DFT results

DFT-PBE gives RbTbTe2 in R-3m a ΔH_f of -1.40 eV per atom.
DFT-r2SCAN predicts that Co6H in #166 has a net magnetic moment μ of 1.52 μB per atom.
r2SCANh gives AlLiMg2S4 in #31 a calculated E_g^dir of 5.14 eV, a mass per unit volume of 2.05 g/cm³ and an energy relative to competing phases of 11 meV/atom.
r2SCAN+rVV10 gives CsClO4·H2O in #4 a ΔH_f of -0.88 eV per atom.
DFT-PBE gives B2CeIrPt in #43 a mass per unit volume of 11.91 g/cm³, an energy relative to competing phases of 132 meV/atom, a cohesive energy of the solid of 6.57 eV per atom and an electronic DOS g(E_F) of 0.99 per eV per atom.
DFT-r2SCAN predicts that B2C3Nb3W in #160 has a net magnetic moment μ of 0.00 μB per atom.
r2SCAN+U predicts that CoLa2NiO6 in #14 has a calculated E_g^dir of 1.10 eV.
DFT-r2SCAN gives Ni7Zr2 in #12 a discrepancy between the Ni d states below the Fermi level and those of Pd of 0.67 eV.
r2SCAN+U gives KMn2O4 in Pm a ΔH_f of -1.96 eV per atom.
HSEsol predicts that Li2AuAs in Cmcm has a V/N of 17.2 Å³ per atom.
r2SCANh gives CaCdB2O5 in P21/c a calculated E_g^dir of 4.74 eV, a mass per unit volume of 3.97 g/cm³ and an energy relative to competing phases of 8 meV/atom.
optB86b-vdW predicts that AuH2LiO2 in #49 has a mass per unit volume of 5.94 g/cm³ and an energy relative to competing phases of 85 meV/atom.
DFT-r2SCAN predicts that LaMg3P3 in P-31m has a net magnetic moment μ of 0.00 μB per atom.
r2SCAN+U gives Co2O5Sr2 in #38 a net magnetic moment μ of 0.00 μB per atom.
r2SCANh predicts that AlBe2CuSe4 in #82 has a calculated E_gap of 3.00 eV.
optB86b-vdW predicts that YOCl (yttrium oxychloride) in #59 has a ΔH_f of -3.27 eV per atom. Measurements on YOCl (P4/nmm) find a formation enthalpy of -1005 kJ/mol (powder, 298 K, solution calorimetry in 4 N HCl).
DFT-r2SCAN gives AlAu2Ca in #194 a V/N of 21.2 Å³ per atom.
r2SCAN+U gives Cr4Ge2O9 in #155 (element: O) a calculated band gap after filling with oxygen of 3.09 eV.
DFT-r2SCAN gives Rb3Na2Y5O10 in C2/m a ΔH_f of -2.94 eV per atom.
DFT-PBE gives IrP3Si3 in #8 a ΔH_f of -0.48 eV per atom.
r2SCAN+rVV10 gives KMnF4 in P2/c (remark: the magnetic order is undecided) a net magnetic moment μ of 0.00 μB per atom.
DFT-PBE predicts that BH5K2 in #160 has a ΔH_f of -0.33 eV per atom.
DFT-r2SCAN gives K3NiO2 in P4/mmm a V/N of 23.5 Å³ per atom. In experiments on K3NiO2 (P41212), the volume is 21.34 Å³/atom (diffraction).
DFT-PBE predicts that Cu2ScTi in #123 has a site magnetic moment (max.) of 0.46 μ_B, a μ_0M of 0.00 T, a magnitude of the spin polarization at the Fermi level of 0.0 % and an energy by which FM order is favored over the best competing order of -6.1 meV per magnetic atom.
r2SCAN+rVV10 gives LuMnRbSe3 in #63 a net magnetic moment μ of 0.00 μB per atom.
DFT-r2SCAN predicts that USb2 (uranium diantimonide) in #129 has a mass per unit volume of 9.53 g/cm³, an energy relative to competing phases of -47 meV/atom, a cohesive energy of the solid of 4.07 eV per atom and an electronic DOS g(E_F) of 0.50 per eV per atom. Experiment gives it a density of 10.04 g/cm³ (tetragonal).
DFT-r2SCAN gives F6GaIn2Na in #225 a ΔH_f of -2.50 eV per atom.
r2SCAN+rVV10 gives NiPTa4 in #125 (no spin) a mass per unit volume of 14.71 g/cm³, a cohesive energy of the solid of 7.62 eV per atom and an electronic DOS g(E_F) of 0.642 per eV per atom.
DFT-r2SCAN gives VFe2Co in Fm-3m a net magnetic moment μ of 1.41 μB per atom.
DFT-PBE gives Ag2HfMgO4 in #12 a ΔH_f of -2.00 eV per atom.
DFT-PBE gives NiTa2O6 (nickel tantalate) in #71 (no spin) a V/N of 11.9 Å³ per atom. Experiment gives NiTa2O6 (P42/mnm) a volume of 11.33 Å³/atom (diffraction).
r2SCANh predicts that HfNH in F-43m has a calculated E_gap of 3.03 eV.